Calculated properties

Calculations on CuSiO₃·H₂O (R3̄) with PBE+D3 yield a polycrystalline shear modulus G of 39.3 GPa, an E (polycrystalline average) of 103 GPa, an isotropic transverse contraction ratio of 0.310, a C11 of 146 GPa, a C12 of 67.7 GPa and a C13 of 56.7 GPa.
Experimentally, Mg(OH)2 (P-3m1) has a shear modulus of 33.4 GPa (Brillouin elastic constants), a C11 of 156.7 GPa (brucite, trigonal, single crystal, 300 K, Brillouin scattering), a C12 of 44.4 GPa (brucite (CdI2-type, trigonal), single crystal, 300 K, Brillouin spectroscopy) and a C13 of 12 GPa (brucite, trigonal, single crystal, 300 K, Brillouin scattering). Calculations on brucite (MDH) with PBEsol yield a polycrystalline shear modulus G of 41.5 GPa, an E (polycrystalline average) of 99.7 GPa, an isotropic transverse contraction ratio of 0.202, a C11 of 165 GPa, a C12 of 47.3 GPa and a C13 of 13.7 GPa.
Calculations on L12 ZrRh₃ with vdW-DF2 yield a polycrystalline shear modulus G of 87.1 GPa, an E (polycrystalline average) of 224 GPa, an isotropic transverse contraction ratio of 0.283, a C11 of 256 GPa, a C12 of 130 GPa and a C13 of 130 GPa.
In the lab, TbVO4 (I41/amd) shows a C11 of 240 GPa and a C12 of 55 GPa. With BEEF-vdW, we obtain for zircon-type terbium orthovanadate a polycrystalline shear modulus G of 48.4 GPa, an E (polycrystalline average) of 128 GPa, an isotropic transverse contraction ratio of 0.321, a C11 of 219 GPa, a C12 of 39.8 GPa and a C13 of 72.8 GPa.
Calculations on ω-tungsten diboride with r2SCAN+D4 yield a polycrystalline shear modulus G of 244 GPa, an E (polycrystalline average) of 592 GPa, an isotropic transverse contraction ratio of 0.212, a C11 of 636 GPa, a C12 of 151 GPa and a C13 of 199 GPa.
With revPBE, we obtain for PbCrO4 (P21/c) (remark: it relaxed far from the starting structure) a polycrystalline shear modulus G of 11.8 GPa, an E (polycrystalline average) of 29.2 GPa, an isotropic transverse contraction ratio of 0.239, a C11 of 70.5 GPa, a C12 of 5.5 GPa and a C13 of 16.9 GPa.
As measured, SnO2 (P42/mnm) has a shear modulus of 98 GPa (polycrystal, 293 K), a Young's modulus of 263 GPa (298 K), a Poisson's ratio of 0.29 (single crystal, Voigt-Reuss-Hill average of ultrasonic elastic constants), a C11 of 262 GPa (single crystal, ultrasonic pulse superposition), a C12 of 177.2 GPa (cassiterite (rutile structure), 298 K) and a C13 of 155.5 GPa (cassiterite (rutile structure), 298 K). Calculations on rutile SnO2 (P42/mnm) with optB88-vdW yield a polycrystalline shear modulus G of 85.1 GPa, an E (polycrystalline average) of 221 GPa, an isotropic transverse contraction ratio of 0.297, a C11 of 219 GPa, a C12 of 156 GPa and a C13 of 132 GPa.
Calculations on monoclinic CuMnO₂ with LAK yield a polycrystalline shear modulus G of 46.8 GPa, an E (polycrystalline average) of 124 GPa, an isotropic transverse contraction ratio of 0.324, a C11 of 113 GPa, a C12 of 55.0 GPa and a C13 of 73.5 GPa.
Measurements on WC (P-6m2) find a shear modulus of 274 GPa (δ-WC, hexagonal), a Young's modulus of 695 GPa, a Poisson's ratio of 0.22 (298 K), a C11 of 720 GPa (single crystal, ultrasonic pulse-echo), a C12 of 254 GPa (single crystal) and a C13 of 267 GPa (single crystal). With revTPSS, we obtain for hexagonal tungsten monocarbide a polycrystalline shear modulus G of 298 GPa, an E (polycrystalline average) of 719 GPa, an isotropic transverse contraction ratio of 0.205, a C11 of 735 GPa, a C12 of 244 GPa and a C13 of 183 GPa.
With PBE0, we obtain for cobalt triphosphide (CoP₃) (Im3̄) a polycrystalline shear modulus G of 136 GPa, an E (polycrystalline average) of 318 GPa, an isotropic transverse contraction ratio of 0.170, a C11 of 354 GPa, a C12 of 63.8 GPa and a C13 of 63.8 GPa.
Experiment gives B4C (B4C type, R-3m) a Poisson's ratio of 0.207. Experiment gives B4C (R-3m) a shear modulus of 185 GPa (298 K) and a Young's modulus of 450 GPa. Calculations on tetraboron carbide (B₄C) (Cm) with PBE0 yield a polycrystalline shear modulus G of 215 GPa, an E (polycrystalline average) of 502 GPa and an isotropic transverse contraction ratio of 0.168.
Calculations on caesium thiocyanate (CsSCN) (Pnma) with HSE06+D3 yield a polycrystalline shear modulus G of 4.88 GPa, an E (polycrystalline average) of 13.2 GPa, an isotropic transverse contraction ratio of 0.353, a C11 of 21.1 GPa, a C12 of 7.4 GPa and a C13 of 16.7 GPa.
In the lab, NaMgF3 (Pnma) shows a shear modulus of 46.7 GPa (perovskite, 298 K, Voigt-Reuss-Hill average). With r2SCAN+D4, we obtain for neighborite (sodium magnesium trifluoride) a polycrystalline shear modulus G of 47.3 GPa, an E (polycrystalline average) of 118 GPa, an isotropic transverse contraction ratio of 0.251, a C11 of 151 GPa, a C12 of 45.0 GPa and a C13 of 56.4 GPa.
As measured, Ca3Cr2Si3O12 (Ia-3d) has a shear modulus of 92 GPa (uvarovite, garnet, single crystal, 298 K), a C11 of 304 GPa (uvarovite, garnet, single crystal, 298 K) and a C12 of 91 GPa (uvarovite, garnet, single crystal, 298 K). Calculations on Ca₃Cr₂Si₃O₁₂ (Ia3̄d) with vdW-DF2 yield a polycrystalline shear modulus G of 84.8 GPa, an E (polycrystalline average) of 212 GPa, an isotropic transverse contraction ratio of 0.248, a C11 of 270 GPa, a C12 of 74.6 GPa and a C13 of 74.6 GPa.
As measured, AgGaSe2 (I-42d) has a C11 of 80.1 GPa (inelastic neutron scattering), a C12 of 51.6 GPa (inelastic neutron scattering) and a C13 of 52.6 GPa (inelastic neutron scattering). Calculations on chalcopyrite silver selenogallate with MS2 yield a polycrystalline shear modulus G of 15.9 GPa, an E (polycrystalline average) of 43.7 GPa, an isotropic transverse contraction ratio of 0.372, a C11 of 74.1 GPa, a C12 of 50.0 GPa and a C13 of 49.1 GPa.
Measurements on CePO4 (P21/c) find a shear modulus of 58 GPa (polycrystal) and a Young's modulus of 150 GPa (polycrystal). With r2SCAN+U, we obtain for CePO4 (P21/c) a polycrystalline shear modulus G of 55.3 GPa, an E (polycrystalline average) of 144 GPa, an isotropic transverse contraction ratio of 0.299, a C11 of 256 GPa, a C12 of 74.2 GPa and a C13 of 72.8 GPa.
When NaClO3 (P213) is measured, the shear modulus is 13.56 GPa (cubic, 298 K, Hill average of single-crystal constants, resonance), the Poisson's ratio is 0.277 (cubic, 298 K, Hill average of single-crystal constants, resonance), the C11 is 49.2 GPa (cubic, single crystal, 298 K) and the C12 is 14.2 GPa (cubic, single crystal, 298 K). With optB88-vdW, we obtain for cubic sodium chlorate a polycrystalline shear modulus G of 16.5 GPa, an E (polycrystalline average) of 42.2 GPa, an isotropic transverse contraction ratio of 0.279, a C11 of 61.4 GPa, a C12 of 17.1 GPa and a C13 of 17.1 GPa.
With BLYP, we obtain for V₂GeC MAX phase a polycrystalline shear modulus G of 85.2 GPa, an E (polycrystalline average) of 217 GPa, an isotropic transverse contraction ratio of 0.270, a C11 of 253 GPa, a C12 of 104 GPa and a C13 of 115 GPa.
With r2SCAN, we obtain for Cr2GaC (P63/mmc) a polycrystalline shear modulus G of 94.5 GPa, an E (polycrystalline average) of 232 GPa, an isotropic transverse contraction ratio of 0.229, a C11 of 262 GPa, a C12 of 92.0 GPa and a C13 of 73.6 GPa.
As measured, CuZn (Pm-3m) has a shear modulus of 36.9 GPa (298 K, Hill average of single-crystal elastic constants, ultrasonic), a Poisson's ratio of 0.356 (298 K, adiabatic, Hill average of single-crystal elastic constants, ultrasonic), a C11 of 129.1 GPa (bcc, single crystal, ordered) and a C12 of 109.7 GPa (bcc, single crystal, ordered). As measured, CuZn (bcc) has a Young's modulus of 98.067 GPa (polycrystal). With PBE+D3, we obtain for beta-brass (CuZn) (Pm-3m) a polycrystalline shear modulus G of 38.9 GPa, an E (polycrystalline average) of 106 GPa, an isotropic transverse contraction ratio of 0.369, a C11 of 144 GPa, a C12 of 132 GPa and a C13 of 132 GPa.
In the lab, CuCrO2 (R-3m) shows a C11 of 242 GPa (experimental value quoted from Aktas et al.) and a C33 of 470 GPa (experimental value quoted from Aktas et al.). With r2SCAN, we obtain for CuCrO2 (R-3m) a polycrystalline shear modulus G of 59.8 GPa, an isotropic transverse contraction ratio of 0.346, a C11 of 238 GPa, a C12 of 84.1 GPa, a C33 of 499 GPa and a C44 of 31.8 GPa.
As measured, GdAl2 (Fd-3m) has a C11 of 161 GPa and a C12 of 34.92 GPa (4 K, measured elastic constants). With LDA, we obtain for cubic Laves phase GdAl₂ a polycrystalline shear modulus G of 67.4 GPa, an E (polycrystalline average) of 160 GPa, an isotropic transverse contraction ratio of 0.187, a C11 of 180 GPa, a C12 of 37.6 GPa and a C13 of 37.6 GPa.
Experimentally, NdB6 (Pm-3m) has a C11 of 469 GPa (single crystal, 200 K, ultrasonic) and a C12 of 73 GPa (single crystal, 200 K, ultrasonic). Calculations on NdB6 (Pm-3m) with PBE+D3 yield a polycrystalline shear modulus G of 115 GPa, an E (polycrystalline average) of 284 GPa, an isotropic transverse contraction ratio of 0.239, a C11 of 482 GPa, a C12 of 31.5 GPa and a C13 of 31.5 GPa.
In the lab, Bi12GeO20 (I23) shows a shear modulus of 34.95 GPa (cubic, single crystal, 295 K, Hill average of single-crystal constants, adiabatic, resonance), a Young's modulus of 82 GPa, a Poisson's ratio of 0.28, a C11 of 125 GPa (cubic, single crystal, 298 K) and a C12 of 30.5 GPa (single crystal, 300 K). With PBE+D3, we obtain for sillenite-type Bi₁₂GeO₂₀ a polycrystalline shear modulus G of 33.5 GPa, an E (polycrystalline average) of 84.7 GPa, an isotropic transverse contraction ratio of 0.262, a C11 of 122 GPa, a C12 of 27.6 GPa and a C13 of 27.6 GPa.
As measured, C (Fd-3m) has a shear modulus of 535 GPa (diamond, isotropic average), a Young's modulus of 1000 GPa (diamond, type IIa), a Poisson's ratio of 0.07 (diamond, 298 K), a C11 of 1079 GPa (cubic, single crystal) and a C12 of 125.2 GPa (cubic, 298 K). With r2SCANh, we obtain for cubic diamond (carbon) a polycrystalline shear modulus G of 562 GPa, an E (polycrystalline average) of 1200 GPa, an isotropic transverse contraction ratio of 0.0674, a C11 of 1137 GPa, a C12 of 125 GPa and a C13 of 125 GPa.
Calculations on dreyerite (bismuth vanadium tetraoxide) with r2SCAN+D3 yield a polycrystalline shear modulus G of 37.9 GPa, an E (polycrystalline average) of 104 GPa, an isotropic transverse contraction ratio of 0.366, a C11 of 216 GPa, a C12 of 47.4 GPa and a C13 of 92.7 GPa.
Experimentally, Ti2AlC (P63/mmc) has a shear modulus of 118 GPa, a Young's modulus of 277 GPa (MAX phase) and a Poisson's ratio of 0.19 (polycrystal, ultrasonic speeds of sound). With B3LYP, we obtain for Ti₂AlC MAX phase a polycrystalline shear modulus G of 114 GPa, an E (polycrystalline average) of 269 GPa, an isotropic transverse contraction ratio of 0.178, a C11 of 307 GPa, a C12 of 71.5 GPa and a C13 of 56.6 GPa.
In the lab, Ti2SnC (P63/mmc) shows a shear modulus of 83.9 GPa, a Young's modulus of 207.4 GPa and a Poisson's ratio of 0.24. Calculations on Ti2SnC MAX phase (P63/mmc) with SCAN yield a polycrystalline shear modulus G of 102 GPa, an E (polycrystalline average) of 250 GPa, an isotropic transverse contraction ratio of 0.222, a C11 of 286 GPa, a C12 of 90.0 GPa and a C13 of 79.0 GPa.
Calculations on spinel-type dipotassium tetracyanozincate with PBE yield a polycrystalline shear modulus G of 4.70 GPa, an E (polycrystalline average) of 12.9 GPa, an isotropic transverse contraction ratio of 0.370, a C11 of 24.4 GPa, a C12 of 12.5 GPa and a C13 of 12.5 GPa.
In the lab, La2Zr2O7 (Fd-3m) shows a shear modulus of 94.2 GPa (pyrochlore, ceramic, 298 K, fully dense value, ultrasonic pulse-echo), a Young's modulus of 236.2 GPa (polycrystal, 95.5% dense, pulse-echo) and a Poisson's ratio of 0.268 (pyrochlore, 298 K, ultrasonic pulse-echo). With r2SCANh, we obtain for pyrochlore-type lanthanum zirconium oxide a polycrystalline shear modulus G of 92.0 GPa, an E (polycrystalline average) of 235 GPa, an isotropic transverse contraction ratio of 0.275, a C11 of 289 GPa, a C12 of 116 GPa and a C13 of 116 GPa.
With r2SCAN0, we obtain for Re2P (Pnma) a polycrystalline shear modulus G of 229 GPa, an E (polycrystalline average) of 565 GPa, an isotropic transverse contraction ratio of 0.233, a C11 of 774 GPa, a C12 of 216 GPa and a C13 of 228 GPa.
Calculations on beta-HfB₂O₅ with r2SCAN+D4 yield a polycrystalline shear modulus G of 150 GPa, an E (polycrystalline average) of 373 GPa, an isotropic transverse contraction ratio of 0.246, a C11 of 426 GPa, a C12 of 150 GPa and a C13 of 115 GPa.